NiP(100) (space group Cmc2<sub>1</sub>, orthorhombic)
functional: RPBE
RPBE-calculated hydrogen adsorption energy ΔE_H*: -0.04 eV
RPBE-calculated adsorption energy E<sub>ads</sub> for CH<sub>3</sub>: 0.71 eV
energy of adsorption of H minus that of CH<sub>3</sub> using the Hammer–Hansen–Nørskov revised PBE (RPBE) functional: -0.75 eV

CoP (space group Pnma)
functional: r²SCAN
volume: 11.3 Å^3/atom
lab value: volume = 11.66 Å³/atom (diffraction)